{"formula": "Mn3HgTe4", "sg": "P1", "case": "-1.5% uniaxial strain along [010]", "xc": "GGA-PBEsol", "highest Γ-point phonon frequency of the simulation cell [cm^-1]": 206.8, "maximum site-projected spin moment [μB]": 4.179, "E(ε) − E(0) [meV atom⁻¹]": 0.939, "longitudinal stress in uniaxial tension (+) or compression (−) [GPa]": -0.644}
{"formula": "Cd5PbTe3S3", "sg": "P1, triclinic", "xc": "PBEsol+D3(BJ)", "volume [A^3/atom]": 29.5}
{"formula": "AgMgSe2O6", "sg": "C2/m, monoclinic", "case": "-1.2% uniaxial strain along [100]", "xc": "r²SCAN", "longest Mg bond length in the first coordination shell [Å]": 2.156, "average lateral strain [%]": 0.251}
{"formula": "Mo5Sc", "sg": "C2/m, monoclinic", "case": "+1.5% biaxial strain in the (001) plane", "xc": "DFT-LDA", "density of states within about 0.2 eV of the Fermi energy [states/eV per atom]": 0.697}
{"formula": "Li3Sr", "sg": "Pm-3m, cubic", "xc": "GGA-PBEsol", "density of states within about 0.4 eV of the Fermi energy [states/eV per atom]": 0.832, "highest Γ-point phonon frequency of the simulation cell [cm^-1]": 253.8}
{"formula": "Zn2Ag", "sg": "P-3m1, trigonal", "xc": "HSE", "volume [A^3/atom]": 15.9}
{"formula": "Co2LiIO6", "sg": "R3, rhombohedral", "xc": "GGA-PBEsol", "remark": "without LO-TO splitting", "highest-frequency Γ mode without LO–TO splitting [cm^-1]": 614}
{"formula": "beta-gallium oxide", "sg": "C2/m, monoclinic", "case": "+2.4% biaxial strain in the (100) plane, other dimensions held", "xc": "r²SCAN", "lowest zone-centre optic mode frequency (negative when imaginary) [cm^-1]": 107.1, "ε_∞ (isotropic average)": 3.873, "n_avg (long-wavelength limit, mean over directions)": 1.968, "experiment": "unstrained Ga2O3 (β, C2/m): electronic permittivity 3.53, refractive index 1.89"}
{"formula": "ZrMgK2S4", "sg": "P2/m, monoclinic", "xc": "PET-MAD-S 1.6 (machine-learned potential)", "compression modulus [GPa]": 51}
{"formula": "GaIn3As2Sb2", "sg": "Cm, monoclinic", "xc": "GGA-PBEsol", "Voigt–Reuss–Hill shear modulus [GPa]": 25.08, "isotropic Young's modulus in the Voigt–Reuss–Hill (VRH) scheme [GPa]": 64.58, "ν_H": 0.287, "H_V (empirical estimate) [GPa]": 3.787, "polycrystalline longitudinal sound velocity [km/s]": 3.867, "polycrystalline shear wave velocity [km/s]": 2.112}
{"formula": "B3N2P", "sg": "Imm2", "xc": "GGA-PBEsol", "calculated minimum direct energy gap [eV]": 0.472}
{"formula": "Mn2SrBa2O8", "sg": "R-3m, rhombohedral", "case": "+1.5% biaxial strain in the (0001) plane, other dimensions held", "xc": "GGA-PBEsol", "remark": "without LO-TO splitting", "highest-frequency Γ mode without LO–TO splitting [cm^-1]": 854}
{"formula": "HgCa", "sg": "Cmcm, orthorhombic", "case": "on the lattice of CaZn", "xc": "r²SCAN", "density of states within about 0.2 eV of the Fermi energy [states/eV per atom]": 0.712, "mean Fermi velocity ⟨v_F⟩ [10⁵ m/s]": 4.816}
{"formula": "double perovskite YBa2SbO6", "xc": "r²SCAN", "unit cell dimension a [Å]": 8.434, "ρ [g/cm3]": 6.436, "average nearest-neighbor distance [Å]": 2.213, "experiment": "a = 8.403 Å"}
{"formula": "Au3Pt2", "sg": "R-3m, rhombohedral", "case": "-2% biaxial strain in the (0001) plane", "xc": "optB86b-vdW", "density of states within about 0.2 eV of the Fermi energy [states/eV per atom]": 0.442}
{"formula": "Sc6Ca4O13", "sg": "I-43m, cubic", "xc": "HSE12s", "calculated minimum direct energy gap [eV]": 5.383, "Voigt–Reuss–Hill shear modulus [GPa]": 23.17, "isotropic Young's modulus in the Voigt–Reuss–Hill (VRH) scheme [GPa]": 63.33, "elastic stiffness coefficient c11 [GPa]": 105.4, "elastic stiffness coefficient c12 [GPa]": 66.18, "elastic stiffness coefficient c44 [GPa]": 25.90}
{"formula": "Sc5Y3O4", "sg": "C2, monoclinic", "xc": "r²SCAN", "remark": "without LO-TO splitting", "highest-frequency Γ mode without LO–TO splitting [cm^-1]": 463}
{"formula": "SnCo2Ge2", "sg": "P-3m1, trigonal", "xc": "PET-OMat-S (machine-learned potential)", "compression modulus [GPa]": 114}
{"formula": "TaVGe4", "sg": "C2/m, monoclinic", "case": "at 20 GPa", "xc": "HSE", "remark": "without LO-TO splitting", "highest-frequency Γ mode without LO–TO splitting [cm^-1]": 314}
{"formula": "SrCa2Mg6Sb6", "sg": "P-31m", "xc": "HSE", "remark": "doubtful: it includes the strain energy of another functional's geometry", "ΔH_mix relative to CaMg2Sb2 (P-3m1) and SrMg2Sb2 (P-3m1) [meV atom⁻¹]": 3.476}
{"formula": "SnSr2O2SeS", "sg": "Cm, monoclinic", "case": "-0.5% biaxial strain in the (100) plane", "xc": "HSE", "calculated bandgap [eV]": 3.10}
{"formula": "Ga5Al3C2O8", "sg": "P1, triclinic", "xc": "HISS", "calculated bandgap [eV]": 5.31}
{"formula": "InNiCoMn", "sg": "F-43m, cubic", "xc": "HSE", "net magnetic moment μ [μB/atom]": 1.48}
{"formula": "K3Rb3OS2", "sg": "Fmm2, orthorhombic", "xc": "BEEF-vdW", "hole conductivity effective mass (directional harmonic mean) [m0]": 0.986}
{"formula": "SrCuZnGa2", "sg": "I-4m2", "case": "on the lattice of SrAuZnGa2", "xc": "HSE", "density of states within about 0.2 eV of the Fermi energy [states/eV per atom]": 0.417}
{"formula": "In6P3As2Sb", "sg": "P3m1", "xc": "PET-MAD-S 1.6 (machine-learned potential)", "enthalpy of formation [eV atom⁻¹]": -0.32}
{"formula": "SnHfTi2", "sg": "Cmcm, orthorhombic", "xc": "HSE03", "volume [A^3/atom]": 19.0}
{"formula": "AgCuO2", "sg": "Pmna", "xc": "HSE", "remark": "doubtful: it includes the strain energy of another functional's geometry", "enthalpy of formation [eV atom⁻¹]": -0.13}
{"formula": "Ga2Cu2ZrLa", "sg": "P-6m2, hexagonal", "xc": "r2SCAN+D3(BJ)+SOC", "density of states within about 0.2 eV of the Fermi energy [states/eV per atom]": 0.909}
{"formula": "Pd5Ca", "sg": "P6/mmm, hexagonal", "xc": "GGA-PBEsol", "ρ [g/cm3]": 9.065, "average nearest-neighbor distance [Å]": 2.708, "unit cell dimension a [Å]": 5.256, "lattice constant c [Å]": 4.382, "average distance from the Ca site to its 18 nearest neighbors [Å]": 3.292, "experiment": "a = 5.147, c = 4.224 Å (diffraction)"}
{"formula": "SnCo2Sc", "sg": "Fm-3m, cubic", "case": "at 20 GPa", "xc": "HISS", "remark": "doubtful", "lowest zone-centre optic mode frequency (negative when imaginary) [cm^-1]": 200.4}
{"formula": "AlIn6As6P", "sg": "R3m, rhombohedral", "xc": "GGA-PBEsol", "Voigt–Reuss–Hill shear modulus [GPa]": 28.31, "isotropic Young's modulus in the Voigt–Reuss–Hill (VRH) scheme [GPa]": 73.19, "elastic stiffness coefficient c11 [GPa]": 102.3, "elastic stiffness coefficient c12 [GPa]": 40.31, "elastic stiffness coefficient c13 [GPa]": 33.54, "elastic stiffness coefficient c33 [GPa]": 110.4}